[r2SCAN] NbPd3 (P63/mmc): cell volume per atom = 15.3 Å³ per atom [lab value: NbPd3 (I4/mmm): volume = 14.90 Å³/atom (diffraction)]
[MACE-MPA-0 (machine-learned potential)] monoclinic niobium tantalum nitride (Nb₃Ta₂N₅) (Cm): cell volume per atom = 10.9 Å³ per atom
[PBEsol] orthorhombic Ba₃SrPt₈Ge₂Sb₆ (Fmm2): cell volume per atom = 22.6 Å³ per atom
[HSE06+D3(BJ)] rhombohedral USOCl₂ (R3m): cell volume per atom = 23.2 Å³ per atom
[MACE-MPA-0 (machine-learned potential)] monoclinic cadmium mercury telluride (CdHg₂Te₃) (Cc): cell volume per atom = 36.9 Å³ per atom
[PBEsol] orthorhombic V₂Cr₂Al₅ intermetallic (Immm): cell volume per atom = 13.8 Å³ per atom
[HISS] orthorhombic ytterbium nickel phosphide (YbNi₂P₂) (Fmmm): cell volume per atom = 13.7 Å³ per atom
[SevenNet-l3i5 (machine-learned potential)] PtNi3 (I4/mmm): cell volume per atom = 12.1 Å³ per atom
[optPBE-vdW] MgBeHg4S6 (Cm): cell volume per atom = 23.9 Å³ per atom
[r2SCAN] Ba2SrAg (Pnma): cell volume per atom = 47.9 Å³ per atom
[r2SCAN] tetragonal erbium titanium silicide (ErTiSi) (P4/nmm) (remark: doubtful): cell volume per atom = 20.6 Å³ per atom
[PET-OMAD-S (machine-learned potential)] rhombohedral NaSr₃PbB₃N₆ (R3̄m): cell volume per atom = 15.0 Å³ per atom